Calculated properties

rSCAN gives Si<sub>2</sub>Y (space group P6/mmm) ((0001) plane strained biaxially by +2%) a volume of 20 Å3/atom. Experimentally, unstrained Si2Y (P6/mmm) has a volume of 17.71 Å³/atom (diffraction). DFT (LDA) gives MoN<sub>5</sub>Ti<sub>4</sub> (space group C2/m) ((001) plane strained biaxially by -1%) a mean density of states in a window of roughly ±0.2 eV centred on E<sub>F</sub> of 0.371 states/eV per atom. vdW-DF gives FeNi (space group P4/nmm) (+2% (110) biaxial strain, out-of-plane dimension fixed) a magnetization M of 1.6 μB/atom. In experiments on unstrained FeNi (alloy, Fm-3m), the saturation moment per atom is 1.64 μB (magnetic induction). DFT (LDA) predicts that C<sub>3</sub>Ge<sub>5</sub> (space group P3m1) (P = 12 GPa) has a volume of 12 Å3/atom. PBE+D3(BJ) gives Al<sub>3</sub>B<sub>3</sub>N<sub>4</sub>P<sub>2</sub> (space group Amm2) a lattice constant a of 5.833 Å, a b of 2.925 Å, a lattice parameter c of 16.78 Å, a density of 2.683 g/cm^3 and an average nearest-neighbor distance ⟨d<sub>NN</sub>⟩ of 1.687 Å. MACE-MPA-0 (machine-learned potential) gives GeN<sub>4</sub>SiZr (space group Pm) a volume of 13 Å3/atom. DFT-PBEsol predicts that Ba<sub>2</sub>F<sub>2</sub>Fe<sub>2</sub>OS<sub>2</sub> (space group I4/mmm) (ε_[001] = -3.6%, uniaxial) has a maximum local spin moment of 3.295 μ_B, a strain energy E<sub>s</sub> of 6.162 meV atom⁻¹ and a uniaxial stress (tension positive) of -3.025 GPa. GW (G0W0 from PBE) predicts that OPb (space group Pmn2<sub>1</sub>) (with the lattice vectors of SnO) has a calculated VBM–CBM gap of 2.0 eV. In experiments on unstrained OPb (tetragonal alpha-OPb, P4/nmm), the band gap is 1.9 eV (optical measurement). DFT-r2SCAN predicts that Al<sub>7</sub>Ni (space group I4/mmm) ((001) plane strained biaxially by +3.6%) (remark: without LO-TO splitting) has a maximum zone-center phonon frequency (no LO-TO splitting) of 357 cm^-1. DFT-PBE gives Fe<sub>4</sub>PbSi<sub>3</sub> (space group R3) (with the lattice vectors of Fe<sub>4</sub>GeSi<sub>3</sub>) a mean density of states in a window of roughly ±0.2 eV centred on E<sub>F</sub> of 0.831 states/eV per atom. DFT-r2SCAN gives Li<sub>2</sub>MnO<sub>8</sub>Ti<sub>3</sub> (space group R-3m) a maximum local spin moment of 4.430 μ_B. MACE-MPA-0 (machine-learned potential) predicts that AgAl<sub>3</sub>Na<sub>2</sub>O<sub>6</sub> (space group C2/c) has a formation energy per atom of -2.4 eV/atom. DFT-PBE predicts that ScTaO4 (space group Cmmm) has a density of 6.601 g/cm^3, an average nearest-neighbor distance ⟨d<sub>NN</sub>⟩ of 2.013 Å, a lattice constant a of 6.712 Å, a b of 6.931 Å, a lattice parameter c of 3.135 Å and an average nearest-neighbor distance at the 6-coordinate Ta site of 2.013 Å. DFT-PBEsol gives cuprite (Cu<sub>2</sub>O) (+2.4% (111) biaxial strain, out-of-plane dimension fixed) a calculated min. direct gap of 0.412 eV. As measured, unstrained Cu2O (cuprite, Pn-3m) has a band gap of 2.17 eV. DFT-PBEsol gives Ge<sub>2</sub>SiZr (space group Cm) a mean density of states in a window of roughly ±0.4 eV centred on E<sub>F</sub> of 0.453 states/eV per atom. r2SCAN+rVV10 gives ordered Sn<sub>0.25</sub>Si<sub>0.75</sub>O<sub>2</sub> (space group Immm) a CBM effective mass of 0.35 m_e. PET-OMAD-S (machine-learned potential) predicts that Al<sub>2</sub>As<sub>2</sub>InSb (space group Imm2) has a volume of 26 Å3/atom. DFT-r2SCAN gives ordered Mg<sub>0.5</sub>Hg<sub>1.5</sub>GeSe<sub>4</sub> (space group C2) ((001) plane strained biaxially by +1.6%) a harmonic average of the effective mass of holes over crystal directions of 0.304 m_e. DFT-PBE gives a sheet of ScSbSeTe2 (on the lattice of AsSbSeTe2) (remark: without LO-TO splitting) a maximum zone-center phonon frequency (no LO-TO splitting) of 247 cm^-1. DFT-PBEsol predicts that Pb<sub>3</sub>Si (space group P-4m2) has a formation energy per atom of 0.4 eV/atom. DFT-PBE predicts that hcp Rh has a volume of 14 Å3/atom. Measurements on Rh (Fm-3m) find a volume of 13.75 Å³/atom (diffraction). DFT (LDA) gives Al<sub>2</sub>As<sub>2</sub>BiIn<sub>2</sub>Sb (space group Pmm2) (ε_[010] = -1%, uniaxial) a strain energy E<sub>s</sub> of 0.696 meV atom⁻¹ and a uniaxial stress (tension positive) of -0.744 GPa. PET-OMat-S (machine-learned potential) gives Al<sub>7</sub>N<sub>8</sub>Y (space group P4/mmm) a volume of 9 Å3/atom. LDA (VWN) predicts that PtSnTe<sub>4</sub> (space group P2/m) has a mean density of states in a window of roughly ±0.2 eV centred on E<sub>F</sub> of 0.391 states/eV per atom. SevenNet-0 (machine-learned potential) predicts that Li<sub>5</sub>O<sub>5</sub>Sb (space group C2/m) has a volume of 10 Å3/atom. In the lab, it shows a volume of 9.64 Å³/atom (diffraction). DFT-PBEsol gives Al<sub>3</sub>InMg<sub>3</sub>O<sub>12</sub>Sc<sub>2</sub> (space group Cm) ((001) plane strained biaxially by +1.5%) a volume of 11 Å3/atom. DFT-PBEsol gives Na<sub>2</sub>H<sub>3</sub>CO<sub>4</sub>F (space group P2<sub>1</sub>/m) ((010) plane strained biaxially by -1%) a strain energy E<sub>s</sub> of 0.817 meV atom⁻¹ and an average in-plane stress (tensile positive) of -1.071 GPa. revPBE+D3(BJ) predicts that α-OSn (+1.6% (001) biaxial strain, out-of-plane dimension fixed) has a strain energy E<sub>s</sub> of 4.487 meV atom⁻¹ and an average in-plane stress (tensile positive) of 2.532 GPa. DFT-PBEsol predicts that GdOPZn (space group R-3m) (ε_[1-100] = +1%, uniaxial) has a maximum local spin moment of 6.763 μ_B, a strain energy E<sub>s</sub> of 0.771 meV atom⁻¹ and a uniaxial stress (tension positive) of 1.589 GPa. PET-OMat-S+D3(BJ) (machine-learned potential) gives Se<sub>2</sub>Si (space group I-42d) a volume of 25 Å3/atom. Measurements on Se2Si (Ibam) find a volume of 28.25 Å³/atom (diffraction). DFT-PBE predicts that MnPd (space group P6<sub>3</sub>/mmc) (remark: not the ground state) has a density of 8.750 g/cm^3, an average nearest-neighbor distance ⟨d<sub>NN</sub>⟩ of 2.706 Å, a lattice constant a of 2.876 Å, a lattice parameter c of 8.548 Å and an average nearest-neighbor distance at the 12-coordinate Mn site of 2.791 Å. PET-OMAD-S (machine-learned potential) predicts that HfO<sub>6</sub>Zr<sub>2</sub> (space group C2) has a volume of 25 Å3/atom.